First-principles data

MACE-MPA-0+D3(BJ) (machine-learned potential) gives Sc2InAl2N5 (I4/mmm) (-1% uniaxial strain along [001]) a V/N of 10.5 Å³ per atom.
PBEsol predicts that LiCoOS (R3m) (at 8 GPa) has a V/N of 10.1 Å³ per atom.
r2SCAN+D3(BJ) predicts that Bi2S3 (#166) ((0001) in-plane biaxial strain of -1.5%) has a V/N of 25.7 Å³ per atom. Experimentally, unstrained Bi2S3 (Pnma) has a volume of 25.11 Å³/atom (diffraction).
PBE predicts that PtNiGeSi (Pmn21) has a V/N of 14.6 Å³ per atom.
PBEsol predicts that Bi3AsS3 (R3m) has a V/N of 28.5 Å³ per atom.
PBEsol gives Hg2Te3Zn (#119) a V/N of 32.3 Å³ per atom.
MACE-MPA-0+D3(BJ) (machine-learned potential) predicts that CdCl2 (#166) has a V/N of 24.7 Å³ per atom. As measured, it has a volume of 24.94 Å³/atom (diffraction).
PBE predicts that As8La3TbV8 (#123) has a V/N of 18.9 Å³ per atom.
PET-OMAD-S (machine-learned potential) predicts that CaI3Na (#62) has a V/N of 38.0 Å³ per atom.
rev-vdW-DF2 predicts that PSe3Si (#12) has a V/N of 23.2 Å³ per atom.
rSCAN gives Cu2InGaO4 (P-3m1) a V/N of 12.3 Å³ per atom.
r²SCAN predicts that Si7Sn3 (#119) (uniaxial [001] strain of -1.5%) has a V/N of 23.8 Å³ per atom.
SevenNet-0 (machine-learned potential) gives L12 Ga3Sc a V/N of 17.5 Å³ per atom. As measured, Ga3Sc (Pm-3m) has a volume of 17.17 Å³/atom (diffraction).
PBE+D3(BJ) gives PbGeAs2 (R3m) a V/N of 30.0 Å³ per atom.
PBEsol predicts that Ge2NiSi2Zr (#5) has a V/N of 15.4 Å³ per atom.
PBEsol predicts that SiO2 (Fddd) has a V/N of 13.9 Å³ per atom. When SiO2 (P3221) is measured, the volume is 12.56 Å³/atom (diffraction).